Simulation summary

Task: estimate the GFN1-xTB (tight binding) result for diamond-cubic Ge in Fd-3m.
Answer: volume 24.4 Å³/atom
In experiments on it, the volume is 22.64 Å³/atom (298 K, diffraction).

Q: What does PET-OMat-S (machine-learned potential) give for Bi3Co4SbZr4 in P-43m?
A: The bulk modulus is 117 GPa.

Q: What does AM05 give for NbMoGe2Si2 in P1?
A: The volume is 14.6 Å³/atom.

Q: What does PBEsol give for a neutral Cu-on-Ru antisite in RuCuAl4 in I422 (24-atom cell, from the pure elements)?
A: The formation energy is 1.22 eV.

Task: estimate the LDA result for a 2D sheet of BiS3Sb in P21/m (1 monolayer).
Answer: electron affinity 5.26 eV

Task: estimate the PBE result for a neutral native As interstitial in As2Ga3P in P3m1 (36-atom simulation cell, with respect to the elemental phases).
Answer: formation energy 3.04 eV

Task: estimate the PBE result for a N-for-S substitution (next to 6 Ge) in a sheet of Ge2S5Sc2 (x_N = 20%) (remark: doubtful).
Answer: net spin moment of the cell 0.249 μB and largest spin moment on one atom 0.056 μB

Q: What does r2SCAN give for ordered Ge0.75Sn0.125Si0.125 in Pm?
A: The energy of mixing from Ge3Si and Ge3Sn in the Pmn21 structure is 24.38 meV/atom.

Q: What does PET-MAD-S 1.6+D3(BJ) (machine-learned potential) give for HfZrSe4 in P21/m?
A: The volume is 22.8 Å³/atom.

Task: estimate the r2SCAN result for a neutral Ge antisite on the Si site (site 2 of 5) in Ge3Si5Sn4 in Cm (36-atom simulation cell).
Answer: calculated widest gap near the Fermi level 0.295 eV

Task: estimate the PBE result for Mo substituting for Nb in AlNbO4 in Cmmm (under +2% of biaxial strain in the (001) plane ({001} on the underlying tetragonal axes), 1 in 4).
Answer: lattice constant a 6.561 Å, lattice constant b 6.717 Å, lattice constant c 2.939 Å, mean distance from the doped site to its 6 nearest neighbours 1.987 Å and change in volume per atom -0.952 %

Q: What does rVV10 give for Ti2NbN3 in I4/mmm?
A: The density of states within about 0.2 eV of the Fermi level is 0.449 states/eV per atom.